First-principles data

Calculations on Ti5Al2C3 (R-3m) (-1% uniaxial strain along [11-20]) with HISS yield a volume of 12.8 Å³/atom.
With rMS-RPBEl, we obtain for monoclinic LaPtAu<sub>2</sub> (C2/c) (at 3 GPa) a volume of 20.8 Å³/atom.
Calculations on orthorhombic LiCuZnHfS<sub>4</sub> (P222) (+1% uniaxial strain along [010]) with r2SCAN yield a volume of 20.4 Å³/atom.
With r²SCAN-L, we obtain for hexagonal CaPdO<sub>3</sub> (P6<sub>3</sub>/mmc) (at 12 GPa) a volume of 11.6 Å³/atom.
With SevenNet-0 (machine-learned potential), we obtain for α-TeO<sub>2</sub> (+2% uniaxial strain along [001]) a volume of 16.0 Å³/atom. Experiment gives unstrained TeO2 (P41212) a volume of 14.70 Å³/atom (diffraction).
With r2SCAN, we obtain for rhombohedral In<sub>2</sub>Ga<sub>5</sub>PAs<sub>6</sub> (R3m) a volume of 24.0 Å³/atom.
With HSE06+D3(BJ), we obtain for Ag2TiCl6 (R-3) a volume of 22.2 Å³/atom.
With PBEsol, we obtain for orthorhombic Zn<sub>2</sub>GaSn (Pmma) a volume of 18.4 Å³/atom.
With PBEsol, we obtain for orthorhombic Mn<sub>3</sub>Co<sub>3</sub>Al<sub>5</sub>Ge (Cmm2) a volume of 11.9 Å³/atom.
With PBEsol, we obtain for orthorhombic CdHg<sub>3</sub>S<sub>2</sub>TeSe (Amm2) a volume of 28.4 Å³/atom.
With r2SCAN, we obtain for tetragonal Sr<sub>2</sub>BiI (P4/mmm) a volume of 39.7 Å³/atom.
Calculations on trigonal Li<sub>2</sub>TiN<sub>2</sub> (P-3m1) with PBEsol yield a volume of 8.7 Å³/atom.
Calculations on Na2LiFeH6 (Fm-3m) with PBEsol yield a volume of 8.8 Å³/atom.
Calculations on orthorhombic SiPtGe (Pnma) with r2SCAN yield a volume of 17.8 Å³/atom.
Calculations on rhombohedral Ga<sub>2</sub>Al<sub>2</sub>B<sub>3</sub>As<sub>7</sub> (R3m) (-1.5% biaxial strain in the (0001) plane) with r2SCAN yield a volume of 18.4 Å³/atom.
With r2SCAN, we obtain for cubic V (Pm-3n) a volume of 13.6 Å³/atom. Measurements on V (Im-3m) find a volume of 13.88 Å³/atom (diffraction).
With MACE-MPA-0 (machine-learned potential), we obtain for monoclinic CoTiVO<sub>4</sub> (Cm) a volume of 10.8 Å³/atom.
Calculations on TaMoTe4 (Amm2) with r²SCAN+rVV10 yield a volume of 26.7 Å³/atom.
With PET-OMAD-S (machine-learned potential), we obtain for monoclinic ScTiCu<sub>2</sub>Si<sub>2</sub> (P2<sub>1</sub>/m) a volume of 14.3 Å³/atom.
Calculations on monoclinic Zn<sub>6</sub>SSe<sub>2</sub>Te<sub>3</sub> (Pm) (-1.5% biaxial strain in the (001) plane) with PET-OMat-S (machine-learned potential) yield a volume of 25.3 Å³/atom.
Calculations on tetragonal Ti<sub>8</sub>Sn (I4/mmm) with r2SCAN yield a volume of 17.7 Å³/atom.
Calculations on tetragonal TiNbCu<sub>4</sub>Al<sub>2</sub> (P4/mmm) (-1% biaxial strain in the (001) plane) with PET-OMat-S (machine-learned potential) yield a volume of 13.9 Å³/atom.
With PET-OMat-S+D3(BJ) (machine-learned potential), we obtain for monoclinic C<sub>4</sub>H<sub>10</sub>N<sub>2</sub>S<sub>4</sub> (P2<sub>1</sub>/c) a volume of 11.7 Å³/atom.
With LDA, we obtain for fcc Ir (Fm-3m) a volume of 13.8 Å³/atom. In experiments on it, the volume is 14.15 Å³/atom (diffraction).